First-principles data

compound & space group & system & method & volume [Å3/atom] & measured \\
\hline
rock-salt SrS & Fm-3m & +3% uniaxial strain along [001] & r²SCAN & 28.2 & unstrained SrS (Fm-3m): volume 27.26 Å³/atom (diffraction) \\
TiLi$_{2}$Al & Fm-3m & - & GGA-PBEsol & 14.5 & - \\
HfWB$_{2}$ & Amm2 & - & LDA & 11.0 & - \\
LiMg$_{2}$Ag & Fm-3m & uniaxial strain ∥ [111]: +1.5% & r2SCAN+D4 & 18.2 & - \\